compound, symmetry, system, functional, remark, result, experiment
cubic cesium hexachloroplatinate (Cs2PtCl6), Fm-3m, -, hybrid DFT (HSE06), -, calculated bandgap energy 3.60 eV, optical gap = 2.16 eV (powder)
monoclinic Hf3TaSe6Te2, P2/m, -, r2SCAN+rVV10, without LO-TO splitting, highest-frequency Γ mode without LO–TO splitting 232 cm^-1, -
GeSn2, P3m1, +4.5% uniaxial strain along [0001], SevenNet-0 (machine-learned potential), without LO-TO splitting, highest-frequency Γ mode without LO–TO splitting 201 cm^-1, -
cubic ScZrRh2, Fm-3m, -, DFT (r2SCAN), without LO-TO splitting, highest-frequency Γ mode without LO–TO splitting 243 cm^-1, -
SiGe, P-6m2, at 3 GPa, mTASK, -, calculated bandgap energy 1.07 eV, "Si0.5Ge0.5 (alloy, amorphous): optical gap = 1.43 eV (film, hydrogenated a-Si,Ge:H, about 50 at.% Ge, magnetron sputtered, Tauc plot)"
tetragonal Al5Y, P4/mmm, -, optB88-vdW, doubtful, N(E) within ~0.2 eV of EF 0.472 states/eV per atom, -
trigonal HfSSe, P3m1, -, rVV10, -, calculated direct band gap 0.969 eV, -
trigonal HgZn5Se6, P3m1, -, Stillinger-Weber (force field), -, lowest zone-center optical phonon frequency (negative if imaginary) 29.62 cm^-1, -